At the DFT-LDA level, β-ZrSi (space group Cmcm) shows a volume of 16.9 Å^3/atom. When ZrSi (Cmcm) is measured, the volume is 17.49 Å³/atom (diffraction).

According to DFT (PBEsol), intermetallic YMg5 (space group P6/mmm) has a calculated Eg of 0.00 eV.

At the r²SCAN+D3(BJ) level, CaCd2ZnTe4 (calcium cadmium zinc telluride) (space group I-4) (remark: doubtful: it includes the strain energy of another functional's geometry) shows a formation enthalpy of -0.76 eV per atom.

According to GAM, LuAlBr4Cl2 (space group C2) (remark: doubtful: it includes the strain energy of another functional's geometry) has a formation energy referenced to the C2 phases of LuAlCl6 and LuAlBr6 of 2.679 meV/atom.

At the r²SCAN+D3(BJ) level, 1T-VTe2 (space group P-3m1) ((0001) plane strained biaxially by -4.5%, remaining dimensions unchanged) shows a magnetization M of 0.43 μ_B/atom.

At the PET-OMat-S+D3(BJ) (machine-learned potential) level, P2S3 (space group Pnma) shows an isotropic shear modulus μ (Hill approximation) of 8.77 GPa, a Young's modulus (Voigt–Reuss–Hill average) of 23.33 GPa and a νH of 0.330.

According to r2SCAN meta-GGA, Sc2InAl2N5 (scandium indium aluminum nitride) (space group R-3m) (biaxially strained by -3.6% in the (0001) plane) has an εzz (z normal to the (0001) plane) of 1.348 %.

At the r2SCAN meta-GGA level, HfNb2C2 (hafnium niobium carbide) (space group R-3m) shows a bulk resistivity at room temperature of 16.7 μΩ cm.